Calculations on orthorhombic Ga2Al2SbAs3 (Fmm2, #42) with DFT-PBEsol yield an a-axis lattice constant of 8.193 Å, a lattice constant b of 8.202 Å and a unit-cell parameter c of 11.54 Å.
Calculations on trigonal magnesium cadmium mercury sulfide MgCdHgS3 (P3m1, #156) with DFT-PBEsol yield an a-axis lattice constant of 4.106 Å and a unit-cell parameter c of 9.977 Å.
Calculations on Zn_Cu in monoclinic sodium copper oxide NaCuO2 (C2/m, #12) (sublattice concentration 1/6) with DFT-PBE yield an a-axis lattice constant of 6.604 Å, a lattice constant b of 2.805 Å, a unit-cell parameter c of 6.161 Å, an average bond length at the dopant site (4 nearest neighbors) of 1.939 Å and a lattice volume change on a per-atom basis of 0.454 %.
Experiment gives FeAs2 (Pnnm) a = 5.291, b = 5.987, c = 2.88 Å (powder XRD, on the paper's own axes). With DFT-PBEsol, we obtain for loellingite FeAs2 an a-axis lattice constant of 5.251 Å, a lattice constant b of 5.912 Å and a unit-cell parameter c of 2.842 Å.
Calculations on monoclinic gallium aluminum antimonide Ga4AlSb5 (Cm, #8) with DFT-PBE yield an a-axis lattice constant of 7.620 Å, a lattice constant b of 4.400 Å and a unit-cell parameter c of 18.11 Å.
With DFT-PBE, we obtain for rhombohedral iron nickel silicide FeNiSi4 (R-3m, #166) an a-axis lattice constant of 3.807 Å and a unit-cell parameter c of 18.75 Å.
In experiments on YNi2B2C (I4/mmm), a = 3.526 Å (diffraction). With DFT-PBE, we obtain for tetragonal YNi2B2C (I4/mmm, #139) an a-axis lattice constant of 3.545 Å and a unit-cell parameter c of 10.40 Å.
Calculations on Sb substituting for Te (site 1 of 6) in Mo4SSeTe6 (Pm) (8.33% Sb) with rev-vdW-DF2 yield an a-axis lattice constant of 6.001 Å, a lattice constant b of 3.466 Å, a unit-cell parameter c of 13.56 Å, an average bond length at the dopant site (3 nearest neighbors) of 2.740 Å and a lattice volume change on a per-atom basis of -1.579 %.
Calculations on orthorhombic Ru-Cu-Al compound RuCuAl2 (Amm2, #38) with DFT-PBEsol yield an a-axis lattice constant of 3.027 Å, a lattice constant b of 5.953 Å and a unit-cell parameter c of 17.42 Å.
Calculations on B_O in tetragonal silver oxide AgO (P4_2/mmc, #131) (12.5% B doping, -0.8% biaxial strain in the (001) plane) with DFT-PBEsol yield an a-axis lattice constant of 3.201 Å, a unit-cell parameter c of 5.522 Å, an average bond length at the dopant site (4 nearest neighbors) of 2.085 Å and a lattice volume change on a per-atom basis of -0.029 %.
Calculations on In_Zn in trigonal magnesium zinc oxide Mg2ZnO3 (P-3m1, #164) (sublattice concentration 1/9) with DFT-r2SCAN yield an a-axis lattice constant of 3.012 Å, a unit-cell parameter c of 7.381 Å, an average bond length at the dopant site (6 nearest neighbors) of 2.191 Å and a lattice volume change on a per-atom basis of 2.461 %.
Calculations on Bi substituting for Cd in Li2CdZnP2 (R3m) (25% Bi) with DFT-PBE yield an a-axis lattice constant of 4.208 Å, a unit-cell parameter c of 21.49 Å, an average bond length at the dopant site (10 nearest neighbors) of 2.998 Å and a lattice volume change on a per-atom basis of 4.386 %.
With DFT-r2SCAN, we obtain for Ga substituting for Sn in alpha-Sn (Fd-3m) (1 in 32) an a-axis lattice constant of 6.537 Å, an average bond length at the dopant site (4 nearest neighbors) of 2.667 Å and a lattice volume change on a per-atom basis of -1.407 %.
With DFT-PBEsol, we obtain for Ag_Cu in hexagonal Au-Cu-Sn compound Au2CuSn3 (P6_3/mcm, #193) (16.7% Ag doping) an a-axis lattice constant of 7.385 Å, a unit-cell parameter c of 5.404 Å, an average bond length at the dopant site (8 nearest neighbors) of 2.775 Å and a lattice volume change on a per-atom basis of 1.084 %.
Calculations on BiSbSeTe2 (R3m) with PBE+D3(BJ) yield an a-axis lattice constant of 4.245 Å and a unit-cell parameter c of 29.52 Å.
With DFT-PBEsol, we obtain for tetragonal hafnium zirconium nitride HfZrN2 (P4/nmm, #129) an a-axis lattice constant of 3.197 Å and a unit-cell parameter c of 9.054 Å.
With DFT-r2SCAN, we obtain for hexagonal molybdenum ruthenium nitride MoRuN2 (P6_3/mmc, #194) an a-axis lattice constant of 2.878 Å and a unit-cell parameter c of 11.10 Å.
Calculations on a vanadium-on-molybdenum substitution in hexagonal molybdenum nitride MoN2 (P6_3/mmc, #194) (sublattice concentration 1/8) with DFT-PBEsol yield an a-axis lattice constant of 2.874 Å, a unit-cell parameter c of 7.680 Å, an average bond length at the dopant site (6 nearest neighbors) of 2.038 Å and a lattice volume change on a per-atom basis of -1.239 %.
Calculations on trigonal TiSSe (P3m1, #156) with PBE+D3(BJ) yield an a-axis lattice constant of 3.415 Å, a unit-cell parameter c of 5.738 Å, a density ρ of 4.553 g/cc, a mean nearest-neighbor separation of 2.449 Å and an average spacing between neighboring layers of 5.738 Å.
In experiments on Ti5Te4 (I4/m), a = 10.164, c = 3.772 Å (tetragonal). Calculations on tetragonal titanium telluride Ti5Te4 (I4/m, #87) with DFT-PBEsol yield an a-axis lattice constant of 10.08 Å and a unit-cell parameter c of 3.659 Å.
In experiments on Si (Fd-3m), the density is 2.33 g/cm³ (bulk). Calculations on Si-II with DFT-PBEsol yield an a-axis lattice constant of 4.766 Å, a unit-cell parameter c of 2.648 Å, a density ρ of 3.101 g/cc, a mean nearest-neighbor separation of 2.473 Å and a smallest interatomic separation of 2.473 Å.
Calculations on orthorhombic tantalum niobium tungsten oxide TaNbW2O8 (Cmmm, #65) with DFT (LDA) yield an a-axis lattice constant of 6.874 Å, a lattice constant b of 6.921 Å, a unit-cell parameter c of 5.560 Å, a density ρ of 9.660 g/cc, a mean nearest-neighbor separation of 1.975 Å and a smallest interatomic separation of 1.947 Å.
Calculations on a (100) thin film of Ta-W compound TaW (thickness: approx. 11 Å) with DFT (LDA) yield an a-axis lattice constant of 4.466 Å, a lattice constant b of 4.542 Å, a mean nearest-neighbor separation of 2.674 Å and a distance between the outermost atomic planes of 9.426 Å.
With DFT-PBEsol, we obtain for In_Ge in rutile GeO2 (P4_2/mnm, #136) (sublattice concentration 1/8) an a-axis lattice constant of 4.503 Å, a unit-cell parameter c of 2.935 Å, an average bond length at the dopant site (6 nearest neighbors) of 2.082 Å and a lattice volume change on a per-atom basis of 5.261 %.